According to HSE, K2CoF6 [Fm-3m] has a magnetization M of 0.00 μB/atom.
At the r²SCAN level, Zr3O4S2 [P-3m1] shows a magnetization M of 0.00 μB/atom.
At the DFT-LDA level, RbPt4Tl [Cmmm] shows a magnetization M of 0.00 μB/atom.
According to r²SCAN, ScH2(BH4) [Pban] has a magnetization M of 0.00 μB/atom.
According to optB86b-vdW, 3R-TaSe2 [R3m] has a magnetization M of 0.00 μB/atom.
According to r²SCAN, ordered Mn3Ga0.5Al0.5C [P4/mmm] has a magnetization M of 0.00 μB/atom.
According to r2SCAN+rVV10, K2Ag2GeSe4 [P2/c] has a magnetization M of 0.00 μB/atom.
At the GGA-PBE level, BaCuAs [P63/mmc] shows a magnetization M of 0.00 μB/atom.
At the r²SCAN level, Sr4Ni3C5 [C2/m] shows a magnetization M of 0.00 μB/atom.
At the r²SCAN level, CoRh2Zn [P4/mmm] shows a magnetization M of 0.96 μB/atom.
At the PBE+U level, FeGaF6 [Imma] shows a magnetization M of 0.00 μB/atom.
At the r²SCAN level, LiSc2CoSi2 [P-62m] (remark: the magnetic order is undecided) shows a magnetization M of 0.00 μB/atom.
At the r2SCAN+U+rVV10 level, VO(OH)2 [Imm2] (remark: the magnetic order is undecided) shows a magnetization M of 0.00 μB/atom.
At the r²SCAN level, Sr3N2 [P-3m1] shows a magnetization M of 0.00 μB/atom.
At the r²SCAN level, Cs2SbCl6 [P4/mmm] shows a magnetization M of 0.00 μB/atom.
At the r2SCAN+U level, MgFe2TiO6 [R3] shows a magnetization M of 0.00 μB/atom.
At the r2SCAN+U level, Ni2TiO4 [I4/mmm] shows a magnetization M of 0.00 μB/atom.
According to GGA-PBE, Sc3TaCo4 [Im-3m] has a magnetization M of 0.27 μB/atom.
At the r²SCAN level, Sr2Co2GaC [Immm] shows a magnetization M of 0.00 μB/atom.
At the r2SCAN+rVV10 level, Mn2TaAs2F3 [C2] shows a magnetization M of 0.00 μB/atom.
According to r²SCAN, alpha-quartz-type BPO4 has a magnetization M of 0.00 μB/atom.
At the r²SCAN level, Heusler MnCoGa2 [Fm-3m] shows a magnetization M of 1.11 μB/atom. Experiment gives it a saturation moment per atom of 0.335 μB (5 K, magnetometry).
At the r2SCAN+rVV10 level, AuTeCl [P21/c] shows a magnetization M of 0.00 μB/atom.
At the HSEsol level, TlCaI3 [R-3] shows a magnetization M of 0.00 μB/atom.
At the r²SCAN level, Ta4GeB4C [R3m] shows a magnetization M of 0.00 μB/atom.
According to r²SCAN, Na4CuO4 [C2/m] has a magnetization M of 0.11 μB/atom.
According to r2SCAN+rVV10, CsBa4Au3Sb2 [R3m] has a magnetization M of 0.00 μB/atom.
At the r2SCAN+rVV10 level, PbYCl5 [P21/c] shows a magnetization M of 0.00 μB/atom.
At the HSE level, Ra2BiTaO6 [P3m1] shows a magnetization M of 0.00 μB/atom.
According to r²SCAN, Lu4Hf3O12 [R3] has a magnetization M of 0.00 μB/atom.
At the GGA-PBE level, LiNbO3-type FeScO3 [R3c] shows a magnetization M of 0.00 μB/atom.
At the r²SCAN level, TiFeAl [Ama2] shows a magnetization M of 0.35 μB/atom.